First-principles data

Zn2OSe (I-42d) | HSE06 | formation energy -1.10 eV/atom
Gd3ScO6 (R-3) | r²SCAN | formation energy -3.76 eV/atom
monoclinic Al2Ge2O7 (P2_1/c, no. 14) | r²SCAN | formation energy -2.43 eV/atom
orthorhombic Fe5B2 (Cmmm, no. 65) | r²SCAN | formation energy -0.19 eV/atom
LiMoN2 (R3m) | r²SCAN | formation energy -0.62 eV/atom; vs experimental value: LiMoN2 (R3): formation enthalpy = -390 kJ/mol (high-temperature calorimetry)
Zr3SiO8 (I-42m) | r2SCANh | formation energy -3.57 eV/atom
cubic Sc4Os7Ge6 (Im-3m, no. 229) | r²SCAN | formation energy -0.48 eV/atom
monoclinic HgAu3I3 (C2/m, no. 12) | r2SCAN+rVV10 | formation energy 0.03 eV/atom
orthorhombic Sr2Cu3Ga5 (Ibam, no. 72) | r²SCAN | formation energy -0.37 eV/atom
cubic KNbCl6 (potassium hexachloroniobate(V)) (F-43m, no. 216) | r2SCAN+rVV10 | formation energy -1.77 eV/atom
orthorhombic GeBrF (Pnma, no. 62) | r2SCAN+rVV10 | formation energy -1.36 eV/atom
Mn3Pd3Au2 (Cmmm) | r²SCAN | formation energy -0.44 eV/atom
monoclinic Y3AuAl3 (C2/m, no. 12) | r²SCAN | formation energy -0.64 eV/atom
NiCu3 (Cmmm) | r²SCAN | formation energy 0.06 eV/atom
orthorhombic Gd3FeO6 (Cmc2_1, no. 36) | r2SCAN+U | formation energy -3.30 eV/atom
AlN (aluminum nitride) | r2SCANh | formation energy -1.66 eV/atom; vs experimental value: formation enthalpy = -76.5 kcal/mol (298 K)
tetragonal AgZn2InTe4 (I-42m, no. 121) | r²SCAN | formation energy -0.46 eV/atom
Sn(CO3)2 (Pa-3) | r²SCAN | formation energy -1.50 eV/atom
β-ZnP2 (P21/c) | r²SCAN | formation energy -0.33 eV/atom; vs experimental value: ZnP2 (phase not stated): formation enthalpy = -24.3 kcal/mol (298 K)
monoclinic As4Se3S3 (P2_1/m, no. 11) | r2SCAN+rVV10 | formation energy -0.11 eV/atom
Li4PbMnO6 (C2/c) | r2SCAN+U | formation energy -1.90 eV/atom
CaFe2O4-type BaDy2O4 | r²SCAN | formation energy -3.61 eV/atom
monoclinic Zn(IO3)2·H2O (P2_1/c, no. 14) | r2SCAN0 | formation energy -0.66 eV/atom
monoclinic BiCuO2 (P2_1/m, no. 11) | HSE06+D3 | formation energy -0.83 eV/atom
Ga2SnTe (I-42d) | HSE06+D3 | formation energy -0.15 eV/atom
tetragonal AgInSnSe4 (I-4, no. 82) | r2SCAN+rVV10 | formation energy -0.46 eV/atom
tetragonal Rb3Ta(O2)4 (rubidium tetraperoxotantalate) (I-42m, no. 121) | PBEsol | formation energy -1.48 eV/atom
tetragonal BaAu2Se2 (I4_1/amd, no. 141) | HSE06 | formation energy -1.02 eV/atom
monoclinic SrCaYRuO6 (Pc, no. 7) | r²SCAN | formation energy -2.73 eV/atom
Fe2Al4O9 (P-3c1) | r²SCAN | formation energy -2.71 eV/atom
Fe2MnSi (Fm-3m) | r²SCAN | formation energy -0.18 eV/atom
triclinic Cu2Ti3V(PO4)6 (P1, no. 1) | r2SCAN+U | formation energy -2.55 eV/atom